DFT results

Calculations on BiTe (space group #225) (+0.5% biaxial strain in the (110) plane) with LDA yield a density of states within about 0.2 eV of the Fermi level of 0.760 states/eV per atom, an energy relative to the unstrained cell of 0.069 meV/atom and a mean in-plane stress, positive in tension of 0.164 GPa.
With PET-OMAD-S (machine-learned potential), we obtain for YAg2 (space group #139) (remark: without LO-TO splitting) a highest zone-center phonon frequency of 177 cm-1.
As measured, GaSb (F-43m) has a shear modulus of 34.2 GPa (isotropic average of measured elastic constants), a Young's modulus of 88 GPa (zincblende, isotropic polycrystal average), a C11 of 88.49 GPa, a C12 of 40.26 GPa (zincblende, 298 K), a C44 of 44.4 GPa and a microindentation hardness of 4.48 GPa. With GGA-PBE, we obtain for zinc-blende GaSb (space group F-43m) a shear modulus (Hill average) of 28.22 GPa, a Young's modulus (Hill average) of 69.97 GPa, an elastic constant C11 of 71.66 GPa, an elastic constant C12 of 31.34 GPa, an elastic constant C44 of 35.36 GPa and a Vickers hardness (empirical estimate) of 4.262 GPa.
Calculations on high quartz (SiO2) (+1.5% uniaxial strain along [1-100]) with r²SCAN (remark: doubtful) yield a hole mass (harmonic mean over directions) of 2.463 m_e.
With SevenNet-l3i5 (machine-learned potential), we obtain for Pb2ZrTaO6 (space group #123) a volume of 14.3 Å³/atom.
Calculations on LaBiSc2O6 (space group #156) (at 7.5 GPa) with PET-OMAD-S (machine-learned potential) (remark: doubtful: it relaxed to a cell whose proportions differ from the given one's by over 8%) yield a volume of 12.8 Å³/atom.
Calculations on CaMg4Zr (space group #187) with MACE-MPA-0 (machine-learned potential) (remark: without LO-TO splitting) yield a highest zone-center phonon frequency of 305 cm-1.
With TPSS, we obtain for ScLuTi2O6 (space group #164) (at 5 GPa) a computed band gap of 0.00 eV.
When CrSi2 (P6422) is measured, the band gap is 0.3 eV (approximate). With GGA-PBEsol, we obtain for hexagonal CrSi2 a computed band gap of 0.34 eV.
As measured, unstrained GeO2 (rutile, P42/mnm) has a band gap of 4.6 eV (single crystal, spectroscopic ellipsometry). With PBE+D3(BJ), we obtain for α-cristobalite GeO2 (+1.6% biaxial strain in the (110) plane, other dimensions held) a computed smallest direct gap of 3.141 eV.
With LDA, we obtain for SnO2 (space group #186) (+1.5% biaxial strain in the (0001) plane) an energy relative to the unstrained cell of 6.275 meV/atom and a mean in-plane stress, positive in tension of 5.333 GPa.
With PET-MAD-S 1.6 (machine-learned potential), we obtain for pyrite-type PdS2 (remark: doubtful: it includes the strain energy of another functional's geometry) an energy relative to the Pbca structure of 73.50 meV/atom.
Calculations on SrReSbBi (space group #139) with r²SCAN yield a computed band gap of 0.00 eV.
Measurements on unstrained FeCr2O4 (Fd-3m) find a volume of 10.50 Å³/atom (diffraction). With GGA-PBEsol, we obtain for FeCr2O4 (space group Fd-3m) (-1% biaxial strain in the (001) plane) a volume of 10.0 Å³/atom.
With LAK, we obtain for SnGe (space group F-43m) a formation energy of 0.03 eV/atom.
With GGA-PBEsol, we obtain for ordered In0.8Al0.2Sb (space group #44) (remark: without LO-TO splitting) a highest zone-center phonon frequency of 297 cm-1.